{"formula": "ordered Sn0.5Ge0.5Te", "sg": "Pm", "xc": "hybrid DFT (HSE06)", "remark": "doubtful", "calculated band-gap energy [eV]": 0.29}
{"formula": "KIrSe2", "sg": "P-3m1", "xc": "GAM", "calculated smallest valence-to-conduction band gap at the same k-point [eV]": 1.167}
{"formula": "WSe4", "sg": "P4/mcc", "xc": "SG4", "formation energy per atom [eV/atom]": -0.22}
{"formula": "antifluorite Mg2Si", "case": "+1% uniaxial strain along [111]", "xc": "DFT-PBEsol", "remark": "without LO-TO splitting", "highest Γ-point phonon frequency [cm-1]": 283, "observed": "unstrained Mg2Si (Fm-3m): highest zone-centre phonon 266.9 cm⁻¹ (300 K, infrared-active TO mode)"}
{"formula": "AlSiCN", "sg": "P3m1", "case": "at 2 GPa", "xc": "TASK", "calculated band-gap energy [eV]": 4.46}
{"formula": "Zr2N", "sg": "P42/mnm", "xc": "SCAN", "mean density of states in a window of roughly ±0.2 eV centred on EF [states/eV per atom]": 0.443}
{"formula": "CdIn4P4Se", "sg": "R3m", "xc": "DFT (r2SCAN)", "volume per atom [Å^3/atom]": 26.3}
{"formula": "Ac4N2S3", "sg": "C2/m", "xc": "DFT-PBEsol", "incompressibility [GPa]": 56}
{"formula": "Ba2In3Sn", "sg": "Cm", "xc": "r2SCAN+SOC", "volume per atom [Å^3/atom]": 33.3}
{"formula": "MoSe3", "sg": "P21/c", "xc": "PET-OMAD-S (machine-learned potential)", "remark": "without LO-TO splitting", "highest Γ-point phonon frequency [cm-1]": 278}
{"formula": "ordered Ti1.5Zr1.5Au", "sg": "R32", "xc": "WC", "calculated band-gap energy [eV]": 0.00}
{"formula": "SrMg2N2", "sg": "P-3m1", "case": "+2% biaxial strain in the (0001) plane", "xc": "hybrid DFT (HSE06)", "calculated band-gap energy [eV]": 2.71}
{"formula": "YCo4Sn", "sg": "Cmmm", "xc": "hybrid DFT (HSE06)", "mean density of states in a window of roughly ±0.4 eV centred on EF [states/eV per atom]": 0.362, "near-EF spin polarization [%]": -17.26, "maximum phonon frequency at Γ (simulation cell) [cm-1]": 288.6, "largest local spin magnetic moment μ_spin [μB]": 2.114}
{"formula": "ordered Mg0.5Cd2.5Pt2Au", "sg": "I4/mmm", "xc": "PET-OMat-S (machine-learned potential)", "speed of sound (shear waves, polycrystal) [km/s]": 1.636, "Debye characteristic temperature from elastic data [K]": 209.6}
{"formula": "CaMg2Sb2", "sg": "P-3m1", "xc": "DFT-PBEsol", "average lattice thermal conductivity at 300 K [W/(m K)]": 5.226, "lattice thermal conductivity perpendicular to the c axis at 300 K [W/(m K)]": 5.183, "κL along the c axis at 300 K [W/(m K)]": 5.312, "direction-averaged lattice contribution to the thermal conductivity at 300 K with every element isotopically pure [W/(m K)]": 5.284, "observed": "thermal conductivity 4.55 W/(m K) (polycrystal, 295 K, laser flash)"}
{"formula": "RbK2H2F", "sg": "I4/mmm", "case": "-0.75% biaxial strain in the (001) plane", "xc": "DFT-PBEsol", "remark": "without LO-TO splitting", "highest Γ-point phonon frequency [cm-1]": 731}
{"formula": "TlScCdF6", "sg": "P312", "xc": "hybrid DFT (HSE06)", "calculated band-gap energy [eV]": 5.91}
{"formula": "Cd2Zn5S5Te2", "sg": "R3m", "xc": "r2SCANh+SOC", "volume per atom [Å^3/atom]": 23.7}
{"formula": "In6P5N", "sg": "C222", "xc": "DFT-PBEsol", "incompressibility [GPa]": 74}
{"formula": "Zr4TiZn", "sg": "P4/mmm", "xc": "DFT (r2SCAN)", "remark": "doubtful", "resistivity ρ at 300 K [uOhm cm]": 98.0}
{"formula": "LaNiSiN", "sg": "P4/nmm", "xc": "PET-OMAD-S (machine-learned potential)", "volume per atom [Å^3/atom]": 15.1}
{"formula": "YAgS2", "sg": "P-421m", "case": "on the lattice of YAgSe2", "xc": "GW (G₀W₀@r2SCAN)", "calculated smallest valence-to-conduction band gap at the same k-point [eV]": 2.300}
{"formula": "NaBaLaCl6", "sg": "P3", "xc": "DFT-PBEsol", "Voigt–Reuss–Hill shear modulus [GPa]": 17.16, "Young's modulus E in the Hill approximation [GPa]": 44.50, "c11 [GPa]": 54.74, "c12 [GPa]": 24.05, "c13 [GPa]": 28.43}
{"formula": "fluorite-type CoSi2", "sg": "Fm-3m", "xc": "WC", "calculated band-gap energy [eV]": 0.00}
{"formula": "Sc3ZrCu2", "sg": "P4/mmm", "case": "+1.2% biaxial strain in the (001) plane", "xc": "hybrid DFT (HSE06)", "volume per atom [Å^3/atom]": 19.9}
{"formula": "SbSeCl", "sg": "P63mc", "xc": "r2SCAN+D3(BJ)", "remark": "without LO-TO splitting", "highest Γ-point phonon frequency [cm-1]": 243}
{"formula": "MgCu2SiS4", "sg": "I-42m", "case": "+2.25% biaxial strain in the (001) plane", "xc": "DFT-PBEsol", "volume per atom [Å^3/atom]": 18.5, "observed": "unstrained MgCu2SiS4 (Pmn21): volume 18.83 Å³/atom (293 K, diffraction)"}
{"formula": "Hf2Al", "sg": "P63/mmc", "case": "on the lattice of Nb2Al", "xc": "vdW-DF-cx", "calculated band-gap energy [eV]": 0.00}
{"formula": "orthorhombic CuGeO3", "xc": "HSE06+D3(BJ)", "remark": "not the ground state", "calculated band-gap energy [eV]": 3.42, "observed": "band gap 3.5 eV (orthorhombic chain germanate, optical absorption)"}
{"formula": "ZrIn2Al", "sg": "I-4m2", "xc": "DFT-PBEsol", "incompressibility [GPa]": 95}
{"formula": "ordered Ga0.25Al0.75N", "sg": "C2/m", "case": "-3% biaxial strain in the (001) plane", "xc": "PBEsol+D3", "calculated band-gap energy [eV]": 3.06, "observed": "Ga0.25Al0.75N (alloy, wurtzite, P63mc): band gap 5.25 eV (film, 300 K, deep-UV photoluminescence)"}
{"formula": "In4Co4BiSb3", "sg": "P-43m", "case": "+2% uniaxial strain along [110]", "xc": "PET-OMat-S (machine-learned potential)", "remark": "without LO-TO splitting", "highest Γ-point phonon frequency [cm-1]": 186}